crystal	symmetry	experiment	theory	result
ZnSi3C2N2	P-4m2	-	r2SCAN	calculated direct gap E_g^dir 2.44 eV
Nb₂Mo₂O₁₁	P1̄	-	HSE06	calculated direct gap E_g^dir 3.23 eV
TlGaO₂	P1̄	-	HSE06	calculated direct gap E_g^dir 2.05 eV; calculated electronic band gap E_g with SOC included 1.31 eV
HfSeS	P3m1	-	HSE06	calculated direct gap E_g^dir 2.48 eV; calculated electronic band gap E_g with SOC included 1.37 eV
Na₂BaCu₂Mo₃O₁₂	I4₁/acd	-	HSE06	calculated direct gap E_g^dir 2.49 eV; calculated electronic band gap E_g with SOC included 2.47 eV
Kochi's catalyst	Imma	-	HSE06	calculated direct gap E_g^dir 2.00 eV
KNaSi₄O₉	R3	-	r2SCAN	calculated direct gap E_g^dir 4.95 eV
LiGaZrSn₂Ta₂O₁₃	C222₁	-	HSE06	calculated direct gap E_g^dir 3.93 eV; calculated electronic band gap E_g with SOC included 3.93 eV; theoretical density 7.09 g/cm3; formation energy ΔE_cp relative to the most competing phases 46 meV atom⁻¹
Pd₂(SeO₃)(TeO₃)	Pm	-	HSE06	calculated direct gap E_g^dir 2.85 eV
BiCuI₄	P4₁22	-	HSE06	calculated direct gap E_g^dir 2.30 eV; calculated electronic band gap E_g with SOC included 1.65 eV
KZn(NH₂)₂F	C2/c	-	HSE06	calculated direct gap E_g^dir 4.54 eV; theoretical density 2.03 g/cm3
GdY₂Sc₃O₆(O₂)₃	Cm	-	HSE06	calculated direct gap E_g^dir 5.54 eV
zinc hexathiohypodiphosphate	C2/c	-	HSE06	calculated direct gap E_g^dir 3.77 eV
Sr3SiO5	P4/ncc	-	HSE06	calculated direct gap E_g^dir 5.68 eV; calculated electronic band gap E_g with SOC included 5.65 eV
defect chalcopyrite CdAl₂Te₄	-	-	HSE06	calculated direct gap E_g^dir 2.58 eV; calculated electronic band gap E_g with SOC included 2.28 eV
CdIn₂ZrS₆	I4₁md	-	r2SCAN+rVV10	calculated direct gap E_g^dir 1.63 eV
Rb2LiLaH6	Fm-3m	-	HSE06	calculated direct gap E_g^dir 3.43 eV; calculated electronic band gap E_g with SOC included 2.77 eV; theoretical density 2.90 g/cm3; formation energy ΔE_cp relative to the most competing phases 201 meV atom⁻¹
Rb₃SbTe₄	I4̄3m	-	HSE06	calculated direct gap E_g^dir 1.26 eV
SrAl2O4	C2	SrAl2O4 (P21): optical gap = 6.5 eV (onset of fundamental absorption in VUV spectra)	HSE06	calculated direct gap E_g^dir 6.05 eV
Y2ZnSe4	R-3m	-	HSE06	calculated direct gap E_g^dir 2.06 eV; calculated electronic band gap E_g with SOC included 1.88 eV
Ba₁₂H₅F₁₉	P4̄2m	-	HSE06	calculated direct gap E_g^dir 4.36 eV; calculated electronic band gap E_g with SOC included 4.36 eV; theoretical density 4.62 g/cm3; formation energy ΔE_cp relative to the most competing phases 6 meV atom⁻¹
Tl4WO5	I4	-	r2SCAN	calculated direct gap E_g^dir 2.56 eV
Ge2SiO6	P42/mnm	-	HSE06	calculated direct gap E_g^dir 4.73 eV; calculated electronic band gap E_g with SOC included 4.73 eV
CaCd(O₂)₂	P2₁/c	-	HSE06	calculated direct gap E_g^dir 4.10 eV; calculated electronic band gap E_g with SOC included 3.96 eV
Mg4CdO5	I4/m	-	HSE06	calculated direct gap E_g^dir 4.91 eV; calculated electronic band gap E_g with SOC included 3.99 eV
Sn₃GeW₄O₁₆	R3	-	r2SCANh	calculated direct gap E_g^dir 4.62 eV; theoretical density 5.93 g/cm3; formation energy ΔE_cp relative to the most competing phases 52 meV atom⁻¹
rubidium tantalate	R3m	-	HSE06	calculated direct gap E_g^dir 4.51 eV; calculated electronic band gap E_g with SOC included 3.78 eV
BiMgZnVO₆	Ama2	-	HSEsol	calculated direct gap E_g^dir 4.53 eV; theoretical density 5.71 g/cm3; formation energy ΔE_cp relative to the most competing phases 27 meV atom⁻¹
SrCu2GeSe2S2	P3121	-	r2SCAN	calculated direct gap E_g^dir 1.22 eV
Tl₂CeO₃	C2/m	-	HSE06	calculated direct gap E_g^dir 2.01 eV; calculated electronic band gap E_g with SOC included 1.89 eV
barium dicarbide	R3̄m	BaC2 (I4/mmm): density = 3.9 g/cm³ (X-ray density)	HSE06+D3	calculated direct gap E_g^dir 3.12 eV; calculated electronic band gap E_g with SOC included 2.50 eV; theoretical density 4.86 g/cm3; formation energy ΔE_cp relative to the most competing phases 147 meV atom⁻¹
Ba₂SrMgTa₂O₉	P3̄m1	-	HSE06	calculated direct gap E_g^dir 5.03 eV